First-principles data

Q: What does r2SCAN+rVV10 give for GaGeBi (I4mm)?
A: The energy of formation is 0.3 eV/atom.

Q: What does r²SCAN give for Ru₂NdB₂ (Fddd)?
A: The energy of formation is -0.6 eV/atom.

Q: What does HSE06 give for Cu₃RbSe₂ (P3̄m1)?
A: The energy of formation is -0.6 eV/atom.

Q: What does LDA give for ScGe₂ (Cmcm)?
A: The energy of formation is -0.7 eV/atom.

Q: What does r²SCAN give for ZnTi₂B₂ (Cmmm)?
A: The energy of formation is -0.8 eV/atom.

Task: estimate the r2SCAN+rVV10 result for ordered Hg₀.₂Cd₀.₈O (I4/m).
Answer: energy of formation -1.1 eV/atom

Task: estimate the r2SCAN+rVV10 result for In₃TeSe₃ (C2/m).
Answer: energy of formation -0.6 eV/atom

Q: What does r²SCAN give for Zn₃Ag₂Ba (Cmcm)?
A: The energy of formation is -0.2 eV/atom.

Task: estimate the r²SCAN result for AgMgInSe3 (C222).
Answer: energy of formation -0.8 eV/atom

Q: What does r²SCAN give for Co7ZnN2 (Fm-3m)?
A: The energy of formation is 0.0 eV/atom.

Task: estimate the r²SCAN result for AuPd₄Mg₃ (Cmmm).
Answer: energy of formation -0.7 eV/atom

Q: What does r²SCAN give for Gd₄NaS₅ (I4/m)?
A: The energy of formation is -2.2 eV/atom.

Q: What does r²SCAN give for Pt₄Mo (I4/m)?
A: The energy of formation is -0.3 eV/atom.

Q: What does r²SCAN give for SnPtSe (P2₁3)?
A: The energy of formation is -0.6 eV/atom.

Task: estimate the revTPSS result for GaTiFe₂ (Fm3̄m).
Answer: energy of formation -0.4 eV/atom

Experimentally, CaGeO3 (P-1) has a formation enthalpy of -1280 kJ/mol (298 K, thermochemical tables).
Task: estimate the r²SCAN result for CaGeO₃ garnet.
Answer: energy of formation -2.5 eV/atom

Q: What does r²SCAN give for Zr3RhN (Cmcm)?
A: The energy of formation is -1.2 eV/atom.

Task: estimate the PBEsol result for Rh₂NiMg₃ (Cmmm).
Answer: energy of formation -0.3 eV/atom

Task: estimate the r²SCAN result for YGe₃ (Cmcm).
Answer: energy of formation -0.5 eV/atom

Task: estimate the r²SCAN result for perovskite GaDyO₃.
Answer: energy of formation -3.0 eV/atom

Q: What does HSE06 give for CuAu-ordered In₀.₅Al₀.₅As?
A: The energy of formation is -0.5 eV/atom.

Task: estimate the r²SCAN result for KCu4Se3 (P4/mmm).
Answer: energy of formation -0.5 eV/atom

Experiment gives GaCuTe2 (I-42d) a formation enthalpy of -168.2 kJ/mol.
Task: estimate the HSE06 result for CuAu-type GaCuTe₂.
Answer: energy of formation -0.4 eV/atom

Task: estimate the r2SCAN+rVV10 result for Mg2Zn3Sn2 (R3m).
Answer: energy of formation 0.1 eV/atom